Calculated properties

We ran DFT (LDA) on K2RbH3 (Immm, No. 71) and found that its calculated smallest direct gap is 2.466 eV.

We ran DFT-HSE06 on Hg2MgSe2Te (Cmc21, No. 36) and found that its calculated smallest direct gap is 0.431 eV.

We ran DD-RSH-CAM on Be2Mg2SeTe3 (P-4m2) (on the lattice of Be2Mg2STe3) and found that its calculated smallest direct gap is 3.129 eV.

When BiHgOSe (C2, No. 5) is calculated with B1WC, the calculated smallest direct gap is 2.264 eV.

When SnLa2MgO6 (R-3, No. 148) (+2.4% uniaxial strain along [0001], other dimensions held) is calculated with DFT-PBEsol, the calculated smallest direct gap is 4.231 eV.

We ran DFT-r2SCAN on TlLi2AsI6 (R-3, No. 148) (+2% uniaxial strain along [0001], other dimensions held) and found that its calculated smallest direct gap is 2.284 eV.

When IrAuS2 (R-3m, No. 166) is calculated with MS-B86bl, the calculated smallest direct gap is 1.616 eV.

When RbCs2I3 (P-3m1, No. 164) is calculated with sX-LDA, the calculated smallest direct gap is 4.181 eV.

When MgZnO2 (P4/nmm) (+3% uniaxial strain along [100], other dimensions held) is calculated with DFT-PBEsol, the calculated smallest direct gap is 2.657 eV. In the lab, MgZnO2 (alloy, P63mc) shows a band gap of 4.5 eV (film).

When silver diphosphide (P21/c, No. 14) (+2% biaxial strain in the (100) plane, other dimensions held) is calculated with evGW0@r2SCAN, the calculated smallest direct gap is 1.220 eV.

When CdMgSeS (Pmm2, No. 25) (-2.25% biaxial strain in the (001) plane, other dimensions held) is calculated with DFT-r2SCAN, the calculated smallest direct gap is 1.587 eV.

We ran DD-RSH-CAM+SOC on Cu2TlCsBr3Cl (P1, No. 1) (-2.4% biaxial strain in the (001) plane) and found that its calculated smallest direct gap is 4.877 eV.

We ran DD-r2SCANH on wurtzite beryllium selenide (-1.5% biaxial strain in the (11-20) plane) and found that its calculated smallest direct gap is 5.432 eV. Experiment gives unstrained BeSe (zincblende, F-43m) a smallest direct gap of 5.5 eV (direct gap at zone centre).

We ran PBEsol0 on Hg2Cd4S4TeSe (P1, No. 1) and found that its calculated smallest direct gap is 1.650 eV.

We ran DFT-PBEsol on Na5H4F (R-3m, No. 166) and found that its calculated smallest direct gap is 4.158 eV.

We ran PBE0 on calcium ferrite-type strontium indate (+0.8% biaxial strain in the (001) plane) and found that its calculated smallest direct gap is 4.177 eV. Experiment gives unstrained SrIn2O4 (tunnel structure, Pnma) a band gap of 3.6 eV.

We ran r2SCAN-L on MgCdS2 (Pmn21, No. 31) (-2.4% uniaxial strain along [001]) and found that its calculated smallest direct gap is 2.322 eV.

We ran DFT-HSE06 on B8 barium oxide and found that its calculated smallest direct gap is 3.870 eV. As measured, BaO (NaCl type, Fm-3m) has a smallest direct gap of 3.98 eV (single crystal, 2 K, direct gap at X point).

When Al4NPAs2 (P-42m, No. 111) (-1% biaxial strain in the (001) plane) is calculated with DFT-HSE06, the calculated smallest direct gap is 0.582 eV, the energy relative to the unstrained cell is 1.834 meV/atom and the mean in-plane stress, positive in tension is -1.617 GPa.

When 4H-silicon carbide (P63mc, No. 186) (+3% shear strain between [0001] and [1-100]) is calculated with WC, the calculated smallest direct gap is 3.226 eV. Experiment gives unstrained SiC (3C, F-43m) a smallest direct gap of 6.0 eV (298 K).

When Zr2TiS3Se3 (P3m1, No. 156) is calculated with B1WC, the calculated smallest direct gap is 1.052 eV.

We ran B3LYP on lonsdaleite silicon (+1.5% biaxial strain in the (10-10) plane) and found that its calculated smallest direct gap is 2.251 eV. When unstrained Si (Fd-3m) is measured, the smallest direct gap is 3.3 eV (298 K).

We ran DFT-r2SCAN on HfSc2SrO6 (P-3m1, No. 164) and found that its calculated smallest direct gap is 3.749 eV.

When Bi2Pb2STe4 (R3m, No. 160) is calculated with MN15, the calculated smallest direct gap is 1.560 eV.